Hf4Ga3Al (space group Pmm2) was studied in r²SCAN, where its volume equals 18.7 Å³ per atom. Within r²SCAN, ScBiSe₃ (scandium bismuth selenide) (space group P2₁/m, monoclinic) is found to have a static dielectric constant of 32.5. Within HSE06, LaBiS (lanthanum bismuth sulfide) (space group P4/nmm, tetragonal) ((001) in-plane biaxial strain of -2.4%, no out-of-plane cell relaxation) is found to have a calculated band gap of 0.00 eV. intermetallic Al₃NbMo₄ (space group P4/mmm, tetragonal) was studied in mBEEF, where its volume equals 15.5 Å³ per atom. UBC (space group Cmcm, orthorhombic) (+0.8% biaxial strain parallel to (001)) was studied in r²SCAN, where its lowest optical phonon at the zone centre (negative if imaginary) equals 127.3 cm⁻¹. C₄H₁₂Si (space group Pnma, orthorhombic) was studied in HSE06+D3(BJ), where its electron effective mass equals 0.59 electron masses. Within MACE-MPA-0 (machine-learned potential), Ag4Cd5Al (space group P4/mmm) is found to have a formation energy of -0.02 eV per atom. Within mBJ, SnO₂ (tin oxide) (space group Ama2, orthorhombic) (remark: doubtful) is found to have a hole mass (harmonic mean over directions) of 4.629 m_e. β-acetonitrile (C₂H₃N) was studied in HSE06+D3, where its volume equals 10.1 Å³ per atom. Measurements on it find a volume of 10.74 Å³/atom (206 K, diffraction). Within PBEsol, intermetallic NbW₃Mo (space group Fmm2, orthorhombic) (at 2 GPa) is found to have a volume of 15.8 Å³ per atom. Within PBEsol, intermetallic TaRh (space group Pnma, orthorhombic) is found to have a formation energy of -0.43 eV per atom. Within SCAN, BeO (beryllium oxide) (space group P4₂/mnm, tetragonal) is found to have a calculated band gap of 8.11 eV. In experiments on BeO (wurtzite, P63mc), the band gap is 10.6 eV. Nb5Cu (space group P4/mmm) was studied in BEEF-vdW, where its calculated band gap equals 0.00 eV. CsRbAuBr₄ (cesium rubidium gold bromide) (space group Pmmm, orthorhombic) was studied in r²SCAN, where its density of states within about 0.2 eV of the Fermi level equals 0.453 states/eV per atom. RbScGaF₇ (rubidium scandium gallium fluoride) (space group Immm, orthorhombic) was studied in SCAN (remark: doubtful: it includes the strain energy of another functional's geometry), where its energy relative to the Amm2 order equals -13.28 meV/atom. Within rev-vdW-DF2, Y2CBrCl (space group Cm) (R3m order) is found to have a volume of 22.5 Å³ per atom.